Calculated properties

Calculations on CuRh4Sc5 in P4/mmm with SevenNet-0 (machine-learned potential) yield a shear modulus (Hill average) of 21.08 GPa, a Young's modulus (Hill average) of 60.19 GPa, an elastic constant C11 of 163.8 GPa, an elastic constant C12 of 127.6 GPa, an elastic constant C13 of 125.9 GPa and an elastic constant C33 of 159.6 GPa.
Calculations on Zn3Cd3SSe5 in Cm with MACE-MPA-0 (machine-learned potential) yield a shear modulus (Hill average) of 18.78 GPa, a Young's modulus (Hill average) of 49.99 GPa, a Poisson's ratio (Hill average) of 0.331, a longitudinal speed of sound in a polycrystal of 3.830 km/s, a transverse speed of sound in a polycrystal of 1.926 km/s and an elastic Debye temperature of 216.4 K.
Calculations on o-zirconium(IV) nitride with r2SCAN yield a shear modulus (Hill average) of 96.86 GPa, a Young's modulus (Hill average) of 251.2 GPa, a Poisson's ratio (Hill average) of 0.297, a longitudinal speed of sound in a polycrystal of 7.298 km/s and a transverse speed of sound in a polycrystal of 3.922 km/s. Experimentally, Zr3N4 (Pnma) has a Young's modulus of 171.5 GPa (film, mean of five paired hardness and modulus readings).
Calculations on Sn3Co2Zr3 in P-62m with PET-OMat-S (machine-learned potential) yield a shear modulus (Hill average) of 44.53 GPa, a Young's modulus (Hill average) of 117.6 GPa, an elastic constant C11 of 159.5 GPa, an elastic constant C12 of 80.00 GPa, an elastic constant C13 of 91.89 GPa and an elastic constant C33 of 137.8 GPa.
With MACE-MPA-0 (machine-learned potential), we obtain for CoScBC in Pmc21 a shear modulus (Hill average) of 86.97 GPa, a Young's modulus (Hill average) of 220.1 GPa, an energy relative to the Pmm2 order of -61.83 meV/atom, a Poisson's ratio (Hill average) of 0.265, a longitudinal speed of sound in a polycrystal of 7.511 km/s and a transverse speed of sound in a polycrystal of 4.247 km/s.
Calculations on Mg2SnTe4 in I-42m with WC (remark: doubtful: the differences between the cells may be largely numerical noise or rounding) yield a shear modulus (Hill average) of 9.83 GPa, a Young's modulus (Hill average) of 26.04 GPa, an elastic constant C11 of 30.97 GPa, an elastic constant C12 of 16.96 GPa, an elastic constant C13 of 24.06 GPa and an elastic constant C33 of 37.82 GPa.
Calculations on Pt2LaCaSi4 in Amm2 (same cell size and shape as CaLaNi2Si4) with PET-OMat-S (machine-learned potential) yield a shear modulus (Hill average) of 57.50 GPa, a Young's modulus (Hill average) of 154.5 GPa, a Poisson's ratio (Hill average) of 0.343, a longitudinal speed of sound in a polycrystal of 5.460 km/s, a transverse speed of sound in a polycrystal of 2.667 km/s and an elastic Debye temperature of 343.6 K.
With PET-OMat-S (machine-learned potential), we obtain for MoZr2Hg in P4/mmm a shear modulus (Hill average) of 28.85 GPa, a Young's modulus (Hill average) of 79.17 GPa, an elastic constant C11 of 181.6 GPa, an elastic constant C12 of 82.51 GPa, an elastic constant C13 of 86.16 GPa and an elastic constant C33 of 102.2 GPa.
With rev-vdW-DF2, we obtain for lead(II) oxide (PbO) in P4/nmm a shear modulus (Hill average) of 16.63 GPa, a Young's modulus (Hill average) of 43.17 GPa, an elastic constant C11 of 116.2 GPa, an elastic constant C12 of 33.27 GPa, an elastic constant C13 of 13.67 GPa and an elastic constant C33 of 32.85 GPa.
Calculations on strontium indate (SrIn2O4) in R-3m with r²SCAN+D3(BJ) yield a shear modulus (Hill average) of 33.44 GPa, a Young's modulus (Hill average) of 91.24 GPa, an elastic constant C11 of 137.2 GPa, an elastic constant C12 of 87.07 GPa and an elastic constant C13 of 92.42 GPa.
With EAM (force field), we obtain for CuAu7 in I4/mmm a shear modulus (Hill average) of 32.20 GPa, a Young's modulus (Hill average) of 90.65 GPa, an elastic constant C11 of 187.6 GPa, an elastic constant C12 of 152.2 GPa, an elastic constant C13 of 152.4 GPa and an elastic constant C33 of 186.4 GPa.
With SevenNet-0 (machine-learned potential), we obtain for Bi2NiRuTi2 in I-42d a shear modulus (Hill average) of 14.73 GPa, a Young's modulus (Hill average) of 42.18 GPa, an elastic constant C11 of 138.4 GPa, an elastic constant C12 of 84.36 GPa, an elastic constant C13 of 86.06 GPa and an elastic constant C33 of 138.2 GPa.